Measurements on MgGeN2 (Pna21) find a band gap of 4.28 eV (film, optical transmittance). PBE predicts that orthorhombic MgGeN2 (biaxial ε_∥ = -0.75%, (001) plane) has a calculated direct band gap of 2.756 eV.